Computed values

Q: What does PBEsol give for TiW2 (space group P-3m1)?
A: The average volume per atom is 15.6 Å3/atom.

Q: What does LDA give for SnIn2 (space group Fm-3m)?
A: The average volume per atom is 29.2 Å3/atom.

Q: What does PBEsol give for B1 CaTe?
A: The average volume per atom is 31.1 Å3/atom.
When it is measured, the volume is 31.93 Å³/atom (diffraction).

Q: What does PBE+D3(BJ) give for Zn2SSe (space group P3m1) (-1% biaxial strain in the (0001) plane)?
A: The average volume per atom is 20.7 Å3/atom.

Q: What does r2SCAN give for AlSb (at p = 2 GPa)?
A: The average volume per atom is 28.4 Å3/atom.
As measured, AlSb (F-43m) at ambient pressure has a volume of 28.86 Å³/atom (diffraction).

Q: What does LDA give for Al2SbAs (space group P-4m2)?
A: The average volume per atom is 25.2 Å3/atom.

Q: What does PBEsol give for NiAl2 (space group P-3m1)?
A: The average volume per atom is 13.5 Å3/atom.

Q: What does PBEsol give for CaC2-type LaC2?
A: The average volume per atom is 16.5 Å3/atom.
Experimentally, it has a volume of 16.95 Å³/atom (diffraction).